DFT (r2SCAN) gives the (001) surface of ZrVGe (I4/mmm, #139) a WF of 2.95 eV.
r2SCAN+rVV10 predicts that Bi2InS4 (R-3m, #166) has a formation energy from the elements of -0.43 eV/atom.
DFT (r2SCAN) gives TbHf15Ti16Al16 (P-3m1, #164) a bulk modulus B_0 of 110 GPa.
DFT (r2SCAN) predicts that the (021) surface of Cs12RhIr3F28 (Immm, #71) has a surface energy γ of 0.23 J/m^2.
hybrid DFT (HSE06) predicts that beta-zirconium nitride chloride has a theoretical VBM–CBM gap of 2.74 eV. Experiment gives ZrNCl (R-3m) a band gap of 3.0 eV.
DFT (r2SCAN) gives Ga2TeS2 (Cc, #9) a hydrogenic donor ionization energy E_D of 25.7 meV, an effective Bohr radius of a hydrogenic donor of 25.0 angstrom and an ε_static (point-charge screening) of 11.2.
DFT (r2SCAN) predicts that Sc2Rh5SiB2 (P4/mbm, #127) has a formation energy from the elements of -0.97 eV/atom.
DFT (r2SCAN) gives the (21-30) surface of 2H-copper scandium oxide (P6_3/mmc, #194) a surface energy γ of 1.11 J/m^2.
DFT (r2SCAN) gives Hg8Cd7ReTe8S8 (P1, #1) a V/N of 30.1 Å^3/atom.
DFT (r2SCAN) predicts that Pd2CuSn (Pmma, #51) has a shear modulus μ of 32 GPa and a Young's modulus of elasticity of 90 GPa.
r2SCAN+rVV10 predicts that Sc5AsSe4 (I4/m, #87) has a bulk modulus B_0 of 90 GPa.
derived from HSE06, and from the study of doping limits (r2SCAN, against HSE06's band edges) predicts that CuAlTeSe (Cc, #9) has a separation of the n-type and p-type Fermi-level pinning energies of 1.10 eV.
DFT (r2SCAN) predicts that La6Pd13Zn4 (Im-3m, #229) has a V/N of 19.9 Å^3/atom.
DFT (r2SCAN) predicts that Hf5MnRu4 (P4/mmm, #123) has a formation energy of the most stable exchange antisite pair of -0.14 eV.
r2SCAN+U+rVV10 predicts that distrontium cuprate (Immm, #71) has a net magnetization of 0.00 Bohr magnetons per atom.
DFT (r2SCAN) predicts that the (131) surface of Ta5NbC6 (C2/m, #12) has a surface energy γ of 1.69 J/m^2.